Calculated properties

- Bi₃AuO₆ (space group P2/m, #10): PBEsol+U atomic volume 15.2 Å³ per atom
- LuLiS₂ (space group R3̄m, #166): PBEsol atomic volume 18.7 Å³ per atom
- AlMo5 (space group Cmmm): SevenNet-l3i5 (machine-learned potential) atomic volume 15.7 Å³ per atom
- C3F6 (space group P-1): r2SCAN+D3(BJ) atomic volume 12.3 Å³ per atom
- HfN (space group P63/mmc), started as NiAs type: r2SCAN atomic volume 12.1 Å³ per atom [lab value: HfN (Fm-3m): volume 11.53 Å³/atom (diffraction)]
- SnZnCu₂SSe₃ (space group P1, #1): PET-MAD-S 1.6+D3(BJ) (machine-learned potential) atomic volume 21.9 Å³ per atom
- InBPSb (space group P3m1, #156), [11̄00] axis strained uniaxially by -3.6%: r2SCAN atomic volume 21.4 Å³ per atom
- UFe4C4 (space group I4/m): PBEsol atomic volume 9.8 Å³ per atom
- Sr3NiN2O (space group P4/mmm), +1.5% biaxial strain in the (001) plane: r2SCAN atomic volume 18.4 Å³ per atom
- UAs (space group Fm-3m): SevenNet-l3i5 (machine-learned potential) atomic volume 24.2 Å³ per atom [lab value: volume 23.96 Å³/atom (diffraction)]
- Hf₃Te₂Se (space group R32, #155): PBEsol (remark: doubtful) atomic volume 21.4 Å³ per atom
- C₄H₄N₈O₂ (space group P2₁/c, #14), [001] axis strained uniaxially by -1.2%: MACE-MPA-0+D3(BJ) (machine-learned potential) atomic volume 11.0 Å³ per atom [lab value: unstrained C4H4N8O2 (P21/c): volume 10.03 Å³/atom (153 K, diffraction)]
- SrAu2GeS2Se2 (space group P1): r2SCAN atomic volume 26.7 Å³ per atom
- Lu4CO3 (space group Cmmm), -1.5% biaxial strain in the (001) plane: MACE-MPA-0 (machine-learned potential) atomic volume 13.1 Å³ per atom
- PtSnTi₂S₈ (space group P2/m, #10), (001) plane strained biaxially by -0.5%: r2SCAN+D3(BJ) atomic volume 20.1 Å³ per atom
- InAlGa₄N₆ (space group R3, #146): SevenNet-0 (machine-learned potential) atomic volume 12.2 Å³ per atom